First-principles data

| formula | space group | lab value | functional | net magnetic moment [μB/atom] |
|---|---|---|---|---|
| cubic Ti6Ni7Al16 | Fm-3m, No. 225 | - | r²SCAN | 0.00 |
| CdSb2 | I4122 | - | r²SCAN | 0.00 |
| tetragonal Sc3MgRu2 | P4/mmm, No. 123 | - | r²SCAN | 0.00 |
| sulvanite Cu3NbTe4 | P-43m | - | r2SCAN+rVV10 | 0.00 |
| tetragonal ThFe4Al8 | I4/mmm, No. 139 | - | r²SCAN | 0.00 |
| tetragonal LiTlO2 | I41/amd, No. 141 | - | r²SCAN | 0.00 |
| MgPd8Sn2 | Immm | - | r²SCAN | 0.00 |
| trigonal BaCa2Sb2 | P-3m1, No. 164 | - | r2SCAN+rVV10 | 0.00 |
| WC-type ruthenium monoboride | - | - | r²SCAN | 0.00 |
| tetragonal AgCd2AlTe4 | I-42m, No. 121 | - | r²SCAN | 0.00 |
| orthorhombic LaMnSi2 | Cmcm, No. 63 | net moment = 0.45 μB/atom (extrapolated to infinite field, at 4.2 K, by magnetic measurements, on a polycrystal) | r²SCAN | 0.00 |
| ziesite (copper pyrovanadate) | - | - | r²SCAN | 0.00 |
| ZrCu5 | F-43m | - | r²SCAN | 0.00 |
| Li2SnS3 | C2/c | - | r2SCAN+rVV10 | 0.00 |
| orthorhombic YNiP2 | Pnma, No. 62 | - | r²SCAN | 0.03 |
| monoclinic C7H4OClF | P21/c, No. 14 | - | HSE06+D3 | 0.00 |